Q: What does HSEsol+SOC give for rhombohedral Al₂SiSe in R-3m, #166?
A: The theoretical electronic band gap is 0.00 eV.

Task: estimate the r2SCAN+D3(BJ) result for monoclinic Sb₈Se₅STe₆ in Cm, #8 (uniaxial strain ∥ [100]: +3%).
Answer: hole effective mass (harmonic mean over directions) 0.455 mₑ, strain energy per atom 1.967 meV atom⁻¹ and tension-positive uniaxial stress 0.696 GPa

Task: estimate the OFR2 result for orthorhombic UOsB₄ in Cmmm, #65 (remark: doubtful: it includes the strain energy of another functional's geometry).
Answer: formation enthalpy -0.47 eV/atom

Experiment gives unstrained La2IrIn8 (P4/mmm) a volume of 24.79 Å³/atom (293 K, diffraction).
Q: What does PET-MAD-S 1.6 (machine-learned potential) give for tetragonal La₂IrIn₈ in P4/mmm, #123 (uniaxial strain ∥ [110]: +2%)?
A: The volume is 25.2 Å3/atom.